CsAu3Se2 (P-3m1): calculated and measured properties

Lattice constant c. Experiment gives 5.205 Å (diffraction). Calculations give 5.708 Å with PBE, 5.763 Å with HSE06, 5.402 Å with PBEsol and 5.353 Å with r2SCAN.

Lattice constant a. Experiment gives 6.281 Å (diffraction). Calculations give 6.387 Å with r2SCAN, 6.154 Å with PBEsol, 6.431 Å with HSE06 and 6.483 Å with PBE.

Volume. In the lab it is 29.64 Å³/atom (diffraction). Calculations give 30.73 Å³/atom with SCAN, 31.52 Å³/atom with r2SCAN, 39 Å³/atom with rMS-RPBEl, 33.95 Å³/atom with MACE-MPA-0 (machine-learned potential), 34.69 Å³/atom with PET-OMat-S (machine-learned potential), 38.74 Å³/atom with RPBE, 34.56 Å³/atom with PBE, 29.62 Å³/atom with PBEsol, 29.3 Å³/atom with r2SCAN+rVV10, 30.12 Å³/atom with rev-vdW-DF2, 29.6 Å³/atom with WC, 34.41 Å³/atom with HSE06 and 30.68 Å³/atom with HSEsol.